First-principles data

- TiPtSe₂Te₂ [Cm], 2D sheet, 2 layers: rev-vdW-DF2 (remark: doubtful) WF 4.92 eV
- TiSiC₂ [P6₃mc], neutral C on the Si site (C_Si), 32-atom cell, from the pure elements: PET-OMat-S+D3(BJ) (machine-learned potential) formation enthalpy 4.68 eV
- CoCuAl (110) surface [I4mm], 10.0 Å film: PBEsol nearest-neighbor distance averaged over all atoms 2.399 Å, slab thickness d between the centres of the outermost atoms 8.220 Å, minimum distance between any two atoms 2.327 Å
- Zr3Te2S [R32]: LDA highest phonon frequency at q = 0 for the cell used in the calculation 262.7 cm-1
- W₂MoS₅Se [Cm], 2D sheet, 1 layer: r2SCAN+D3(BJ) cleavage energy 0.45 J m-2
- Ge₂Si₅ [Cm], neutral Ge on the Si site (Ge_Si) (site 2 of 10), 42-atom cell, Ge-rich: MACE-MPA-0 (machine-learned potential) formation enthalpy 0.06 eV
- shandite-type Ni₃Sn₂S₂ [R3̄m], Ti substitutional on Sn (Ti_Sn) (8-fold site), 1 in 8: PBE DOS within ~0.4 eV of E_F 0.569 states/eV per atom
- Sr2AuC [Cmcm], (001) surface, 10.0 Å film: PBEsol WF 2.92 eV
- NbMoS₄ [Cm], 2D sheet, 2 layers: optB88-vdW WF 6.28 eV
- ordered HfSnS₁.₅Te₁.₅Se [Pm]: revPBE (remark: doubtful: it includes the strain energy of another functional's geometry) mixing energy relative to Hf₂Sn₂S₃Se₅ and Hf₂Sn₂S₃Te₅ in the Pm structure 5.983 meV atom⁻¹
- 4H-SnS₂, O substitutional on S (O_S) (site 2 of 2), 1 in 16: MACE-MPA-0+D3(BJ) (machine-learned potential) ΔE_sub -1.14 eV
- AgAl [P6̄m2]: PBE volume per atom 16.9 Å^3/atom; vs measured: AgAl (R-3m): volume = 17.18 Å³/atom (diffraction)
- ordered Hf₀.₅Zr₀.₅N (100) surface [Pmmn], 4.7 Å film: r2SCAN DOS within ~0.2 eV of E_F 0.568 states/eV per atom
- MoSeTe [P3m1]: optB88-vdW (remark: doubtful: the gap is so narrow that the bands may be crossed or inverted) computed direct gap E_g,dir 0.859 eV
- Ag2In3 [P-3m1]: MACE-MPA-0 (machine-learned potential) elastic modulus C44 8.75 GPa
- cubic CdF₂ (111) surface, 9.5 Å film: revPBE+D3(BJ) ionization energy 8.15 eV; vs measured: CdF2 (Fm-3m): ionisation energy = 11.7 eV (photoemission threshold, Ar-sputtered and annealed surface, UPS)
- Cd2HfTiO6 [R3]: PBEsol longitudinal sound velocity v_l (polycrystalline) 6.038 km/s, aggregate shear-wave velocity V_S 3.134 km/s, elastic-constant Debye temperature T_D 457.7 K
- SnSi4CGe4 [Imm2], (100) surface, 5.7 Å film: LDA (remark: doubtful: it includes the strain energy of another functional's geometry) surface energy per unit area 1.05 J m-2
- Na₆GeSe [P6̄m2], neutral vacancy on the Na sublattice (V_Na) (3-fold site), 24-atom cell, from the pure elements: PBEsol formation enthalpy -0.36 eV
- InTe [R3m], 2D sheet, 1 layer: PET-MAD-S 1.6+D3(BJ) (machine-learned potential) E_form -0.39 eV atom⁻¹
- In₂NAs [P3m1], Si substitutional on N (Si_N) (site 1 of 2), 12.5% Si: PBEsol+D3(BJ) DOS within ~0.4 eV of E_F 0.151 states/eV per atom
- epsilon-Lu₂S₃: PBEsol hole effective mass (harmonic mean over directions) 0.482 mₑ
- ordered Mg₀.₅Hg₀.₅I₂ [P2₁/m], 2D sheet, 1 layer: PET-OMAD-S+D3(BJ) (machine-learned potential) cleavage energy 0.32 J m-2
- GaAl₂Sb₃ (112̄0) surface [P3m1], 6.5 Å film: PBEsol surface energy per unit area 0.63 J m-2
- CuPt-ordered In₀.₅Ga₀.₅As: HSEsol (remark: doubtful: the result may owe much to the strain of another method's geometry) computed band gap E_g 0.16 eV; vs measured: In0.5Ga0.5As (alloy): band gap = 0.8 eV (polycrystal, 100 K, direct, n = 5e16 to 2.5e18 cm-3, photoconductivity)
- B1 RbBr (110) surface, 9.7 Å film: PBEsol nearest-neighbor distance averaged over all atoms 3.327 Å, slab thickness d between the centres of the outermost atoms 7.171 Å, minimum distance between any two atoms 3.317 Å
- LiZnP, (110)-cut slab, about 14 Å thick, with Ag for the outermost Li: PBE ionization energy 4.53 eV
- ordered W₀.₅Mo₀.₅Si₂ (100) surface [C2/m], 7.8 Å film: PBE DOS within ~0.2 eV of E_F 0.514 states/eV per atom
- AuAg, (112̄0)-cut slab, about 9 Å thick ({110} on the underlying cubic axes), with Pd for the outermost Ag: PBE nearest-neighbor distance averaged over all atoms 2.796 Å, distance between the outermost atomic planes 6.999 Å, substituent–host NN distance in the slab 2.751 Å
- TiNbAlC [P3̄m1], neutral Ti interstitial (Tiᵢ), 32-atom cell: optB86b-vdW DOS within ~0.4 eV of E_F 0.463 states/eV per atom
- Zr₅ScGaTe₂ [Amm2]: PBEsol E_form -0.71 eV atom⁻¹
- CdInAlO₄ (112̄0) surface [R3m], 6.7 Å film: PBEsol+D3(BJ) (remark: doubtful: it includes the strain energy of another functional's geometry) surface energy per unit area 1.38 J m-2